{"formula": "BaS5Si2", "sg": "R-3c", "xc": "HSE06", "calculated energy gap [eV]": 3.9}
{"formula": "ClLi6O5V", "sg": "F-43m", "xc": "HSE06", "calculated energy gap [eV]": 5.0}
{"formula": "B3C3Y", "sg": "Pm-3n", "xc": "HSE06", "calculated energy gap [eV]": 1.0}
{"formula": "KMg3O15Sb4Sc", "sg": "P-3", "xc": "r2SCAN", "calculated energy gap [eV]": 3.0}
{"formula": "AgAlLaO6Ta", "sg": "F-43m", "xc": "HSE06", "calculated energy gap [eV]": 4.2}
{"formula": "body-centered cubic Ag", "experimental value": "Ag (Fm-3m): band gap 0 eV (a metal, no gap)", "xc": "r2SCAN+rVV10", "calculated energy gap [eV]": 0.0}
{"formula": "RaAg2GeS4", "sg": "I222", "xc": "DD-r2SCANH with spin-orbit coupling", "calculated energy gap [eV]": 2.2}
{"formula": "SrTa6O16", "sg": "Amm2", "xc": "r2SCAN", "calculated energy gap [eV]": 2.9}
{"formula": "BaNbO6RbZr", "sg": "F-43m", "xc": "DD-RSH-CAM with spin-orbit coupling", "calculated energy gap [eV]": 4.6}
{"formula": "Ce2Ho3Pa3O16", "sg": "P-4m2", "xc": "HSE06", "remark": "4f levels left out", "calculated energy gap [eV]": 3.6}
{"formula": "Hf3O16Si4Ti", "sg": "P-4m2", "xc": "GW (G₀W₀@r2SCAN)", "calculated energy gap [eV]": 4.8}
{"formula": "Cu4Ge2PdRh4Zn7", "sg": "P4/mmm", "xc": "HSE06", "calculated energy gap [eV]": 0.0}
{"formula": "GeTeS", "sg": "P21/c", "xc": "HSE06", "calculated energy gap [eV]": 1.9}
{"formula": "Bi2O12P3Rb3", "sg": "C2/c", "xc": "HSE06", "calculated energy gap [eV]": 5.2}
{"formula": "Ag2CrFS2", "sg": "P-3m1", "xc": "HSE06", "calculated energy gap [eV]": 1.6}
{"formula": "Ba2SnTe4", "sg": "P21/m", "xc": "G0W0 with spin-orbit coupling", "calculated energy gap [eV]": 1.6}
{"formula": "Hg2Cd2Te3Se", "sg": "Pmm2", "xc": "HSE06", "calculated energy gap [eV]": 0.6}
{"formula": "Al3SSe2", "sg": "C2/m", "xc": "HSE06", "calculated energy gap [eV]": 2.5}
{"formula": "Na2CeO3", "sg": "C2/m", "xc": "r2SCAN", "calculated energy gap [eV]": 2.6}
{"formula": "CuHgBe2GaTe5", "sg": "C2", "xc": "HSE06", "calculated energy gap [eV]": 1.5}
{"formula": "B2Ta2Tc", "sg": "Pmmn", "xc": "r2SCAN", "calculated energy gap [eV]": 0.0}
{"formula": "N2SiSr", "sg": "C2/c", "experimental value": "N2SiSr (P21/c): band gap 4.2 eV (powder, diffuse reflectance)", "xc": "HSE06", "calculated energy gap [eV]": 3.6}
{"formula": "CoNb4S9", "sg": "Cm", "case": "no spin", "xc": "r2SCAN+rVV10", "calculated energy gap [eV]": 0.0}
{"formula": "Li2O6SnTe", "sg": "R3", "experimental value": "Li2O6SnTe (Pnn2): band gap 4.0 eV", "xc": "HSE06", "calculated energy gap [eV]": 3.8}
{"formula": "Al2N3Sc", "sg": "P-3m1", "xc": "r2SCANh", "calculated energy gap [eV]": 2.1}
{"formula": "CuKRbSe4V", "sg": "F222", "xc": "HSE06", "calculated energy gap [eV]": 1.9}
{"formula": "GdScO2", "sg": "R-3m", "xc": "HSE06", "calculated energy gap [eV]": 0.6}
{"formula": "CaSe2Sn", "sg": "R-3m", "xc": "HSE06", "calculated energy gap [eV]": 1.4}
{"formula": "Cr4O7Rb2", "sg": "P21/m", "xc": "HSE06", "calculated energy gap [eV]": 4.0}
{"formula": "Ge3Na2P3", "sg": "C2/m", "xc": "r2SCAN", "calculated energy gap [eV]": 1.4}
{"formula": "Al5In4Sb9", "sg": "I-4m2", "xc": "HSE06 with spin-orbit coupling", "calculated energy gap [eV]": 1.1}
{"formula": "Sr5(AsO4)3F", "sg": "P63/m", "xc": "r2SCAN", "calculated energy gap [eV]": 5.0}